Calculated properties

Calculations on Cu2 O2 Sr1 (I41/amd, No. 141) with r²SCAN+rVV10 yield an average volume per atom of 14.3 Å3/atom.
Calculations on rock-salt tin telluride with PET-MAD (a learned potential that was trained on r²SCAN), at its own relaxed structure and not DFT's yield an average volume per atom of 32.5 Å3/atom. Experimentally, it has a volume of 31.11 Å³/atom (diffraction).
Calculations on scandium aluminate perovskite (Pnma, No. 62) with B3LYP yield an average volume per atom of 9.4 Å3/atom. In experiments on ScAlO3 (Pnma), the volume is 9.30 Å³/atom (diffraction).
Calculations on neighborite (sodium magnesium fluoride) with PBE0 yield an average volume per atom of 11.3 Å3/atom. In the lab, it shows a volume of 11.16 Å³/atom (100 K, diffraction).
Calculations on Cs1 O8 Te3 Y1 (R-3, No. 148) with DFT (LDA) yield an average volume per atom of 16.3 Å3/atom. Experimentally, Cs1 O8 Te3 Y1 (R-3) has a volume of 17.48 Å³/atom (298 K, diffraction).
With BEEF-vdW, we obtain for Ta4AlC3 MAX phase an average volume per atom of 12.8 Å3/atom. In the lab, it shows a volume of 12.64 Å³/atom (293 K, diffraction).
With DFT-r2SCAN, we obtain for B20 PtAl an average volume per atom of 14.5 Å3/atom.
With DFT (LDA), we obtain for K4 Nb2 S11 (Pca21, No. 29) an average volume per atom of 23.7 Å3/atom. In the lab, it shows a volume of 25.87 Å³/atom (293 K, diffraction).
With DFT-PBEsol, we obtain for Lu1 Ni1 (Pnma, No. 62) an average volume per atom of 18.0 Å3/atom.
With optB88-vdW, we obtain for Bi3 Cl1 O4 (C2/c, No. 15) an average volume per atom of 19.0 Å3/atom. Experimentally, Bi3 Cl1 O4 (C2/c) has a volume of 18.66 Å³/atom (293 K, diffraction).
With r²SCAN+D4, we obtain for CrCl3 (chromium(III) chloride) (C2/m, No. 12) an average volume per atom of 22.5 Å3/atom. In experiments on CrCl3 (P3212), the volume is 22.60 Å³/atom (diffraction).
Calculations on half-Heusler TiPtSn with OFR2 yield an average volume per atom of 19.5 Å3/atom. Measurements on it find a volume of 19.48 Å³/atom (diffraction).
Calculations on HgCr2S4 (mercury chromium sulfide) (Fd-3m, No. 227) with BLYP yield an average volume per atom of 20.9 Å3/atom.
With DFT-r2SCAN, we obtain for C14 Laves phase TiCr2 an average volume per atom of 13.2 Å3/atom. In experiments on it, the volume is 14.05 Å³/atom (diffraction).
With DFT-PBEsol, we obtain for NbBr5 (niobium pentabromide) (P-1, No. 2) an average volume per atom of 31.7 Å3/atom. Experimentally, NbBr5 (P-1) has a volume of 30.28 Å³/atom (215 K, diffraction).
With PET-MAD (a learned potential that was trained on r²SCAN), at its own relaxed structure and not DFT's, we obtain for zinc-blende copper(I) iodide an average volume per atom of 27.1 Å3/atom. As measured, it has a volume of 27.74 Å³/atom (diffraction).
Calculations on Cs1 Cu2 I3 (Cmcm, No. 63) with optB88-vdW yield an average volume per atom of 34.8 Å3/atom. Experiment gives it a volume of 34.94 Å³/atom (diffraction).
With PBE0, we obtain for Al2 Os1 (I4/mmm, No. 139) an average volume per atom of 13.7 Å3/atom.
Calculations on calcite-type manganese carbonate with BLYP yield an average volume per atom of 10.9 Å3/atom. In experiments on it, the volume is 10.29 Å³/atom (295 K, diffraction).
Calculations on ZrCl4 (zirconium tetrachloride) (P2/c, No. 13) with DFT (LDA) yield an average volume per atom of 25.2 Å3/atom. Experimentally, ZrCl4 (P2/c) has a volume of 27.82 Å³/atom (diffraction).
Calculations on Br1 Cd1 Hg1 S1 (Cmmm, No. 65) with r²SCAN0 yield an average volume per atom of 27.7 Å3/atom.
Calculations on NaInO2 (sodium indate) (R-3m, No. 166) with revPBE+D3 yield an average volume per atom of 12.5 Å3/atom.
With BLYP, we obtain for Pt1 Te1 (R-3m, No. 166) an average volume per atom of 26.9 Å3/atom. Measurements on it find a volume of 22.65 Å³/atom (diffraction).
With DFT-PBEsol, we obtain for CsInTe2 (C2/c) an average volume per atom of 42.2 Å3/atom. When it is measured, the volume is 42.56 Å³/atom (293 K, diffraction).